Computed values

Formula  Space group  Case  Theory  Remark  Formation energy [eV atom⁻¹]  measured
Pb4Hf2Sb2O13  Imm2  -  SevenNet-l3i5 (machine-learned potential)  -  -1.99  -
SnSi2Ge3  Imm2  -  r²SCAN  -  0.05  -
GaScN2  R3m  -  r²SCAN  doubtful: it includes the strain energy of another functional's geometry  -1.18  -
orthorhombic dicalcium germanide  -  -  GGA-PBEsol  -  -0.63  -
β-sodium disulfide  -  -  PET-MAD-S 1.6+D3(BJ) (machine-learned potential)  -  -1.12  formation enthalpy = -398 kJ/mol for Na2S2, or -1.03 eV/atom (powder, 298.15 K, experimental value quoted from the National Bureau of Standards tables)
Cd2Zn8Te5SSe4  No. 6  -  GGA-PBE  doubtful: it includes the strain energy of another functional's geometry  -0.52  -
MnFeCo2  No. 99  -  GGA-PBEsol  doubtful  0.04  -
BaNCSCl  No. 11  -  PET-OMat-S (machine-learned potential)  doubtful: it includes the strain energy of another functional's geometry  -1.22  -
WPt  No. 123  -  GGA-PBEsol  doubtful: it includes the strain energy of another functional's geometry  -0.18  -
NbTi3Si2Ge2  No. 47  -  MS2  doubtful: it includes the strain energy of another functional's geometry  -0.46  -
BiSbSTe2  -  2D sheet  r²SCAN+rVV10  -  -0.23  -
Al4P2AsSb  No. 6  -  r²SCAN  -  -0.53  -
Al2Sc4InGaN8  No. 65  -  SevenNet-l3i5 (machine-learned potential)  -  -1.17  -
SiGeO4  No. 186  -  GGA-PBEsol  -  -2.22  -
Pb4HfZrSn2O12  No. 38  -  GGA-PBE  -  -1.96  -
Ca2ZrTiO6  I4/m  -  GGA-PBEsol  doubtful: it includes the strain energy of another functional's geometry  -3.26  -